Computed values

We ran r2SCAN+D3(BJ) on a sheet of stibnite (Sb2S3) (layer count 2) and found that its calculated band-gap energy is 1.55 eV. In the lab, bulk Sb2S3 (orthorhombic stibnite, Pnma) shows a band gap of 1.7 eV (single crystal, optical absorption). When orthorhombic HfO2 (space group #29) is calculated with HSE06@PBE, the calculated band-gap energy is 6.29 eV. In the lab, HfO2 (monoclinic, P21/c) shows a band gap of 5.7 eV. When a rhombohedral AgBiS2(11-20) slab (space group #166) (t_film = 8.3 Å) is calculated with DFT (PBE), the calculated band-gap energy is 1.72 eV. Measurements on bulk AgBiS2 (phase not stated) find an optical gap of 0.9 eV (reflectivity). We ran DFT-LDA on a tetragonal ordered CdS0.5Se0.5(110) slab (space group #123) (t_film = 5.5 Å) and found that its calculated band-gap energy is 0.51 eV. We ran DFT (PBE) on a w-BN(10-10) slab (t_film = 11.1 Å) and found that its calculated band-gap energy is 3.84 eV. Experimentally, bulk BN (h-BN, P63/mmc) has a band gap of 5.97 eV (approximate). We ran HSE06@PBE on a sheet of Bi2SSe2 (space group R-3m) (2 layers) and found that its calculated band-gap energy is 0.88 eV. We ran DFT (PBEsol) on 3C-SiC and found that its calculated band-gap energy is 1.24 eV. Experiment gives it a band gap of 2.4 eV (cubic 3C zincblende). We ran DFT-LDA on an orthorhombic PtNiGeSi(110) slab (space group #26) (t_film = 9.1 Å) and found that its calculated band-gap energy is 0.00 eV. When a monoclinic AlNbO4(100) slab (t_film = 17.5 Å) is calculated with r2SCAN+SOC, the calculated band-gap energy is 3.62 eV. When a monoclinic LiSbSe2(010) slab (space group #8) (t_film = 8.6 Å) is calculated with HSE06@PBE, the calculated band-gap energy is 0.82 eV. We ran r2SCAN meta-GGA on WGe2 (space group I4/mmm) and found that its calculated band-gap energy is 0.00 eV. We ran HSE06@PBE on GaN and found that its calculated band-gap energy is 2.92 eV. Experiment gives it a band gap of 3.39 eV (bulk).